rhombohedral CuPt3Si6 in R-3m by MACE-MPA-0 (machine-learned potential) => volume 16 Å³ per atom
trigonal Ga3In5Se7S in P3m1, under 2 GPa pressure by rev-vdW-DF2 => volume 26 Å³ per atom
Zn4P6N12S in I-43m by PET-OMat-S (machine-learned potential) => volume 12 Å³ per atom
monoclinic C10F8N2 in P21/c by rVV10 => volume 13 Å³ per atom
trigonal In2Au2Sb in P3m1 by BEEF-vdW => volume 26 Å³ per atom
rhombohedral Ni in R-3m by PBEsol => volume 10 Å³ per atom; vs observed: Ni (Fm-3m): volume = 10.94 Å³/atom (293 K, diffraction)
TaPt2S3Se3 in Cm, +3.6% biaxial strain in the (100) plane by rev-vdW-DF2 => volume 21 Å³ per atom
triclinic Cd4Rb3CsO2Se4 in P1 by SevenNet-l3i5 (machine-learned potential) => volume 29 Å³ per atom
orthorhombic Ni3PdPtFe5 in Amm2 by EAM (force field) => volume 12 Å³ per atom
monoclinic Pt2SnHfSe8 in P2/m, under biaxial strain of +1.5% in the (001) plane by r2SCAN+rVV10 => volume 24 Å³ per atom
trigonal AlGaCu2O4 in P-3m1, under biaxial strain of +0.8% in the (0001) plane by PBEsol => volume 11 Å³ per atom
trigonal VSe2 in P-3m1, ↑↓↑↓ spin stacking of (0001) planes by rev-vdW-DF2 => volume 20 Å³ per atom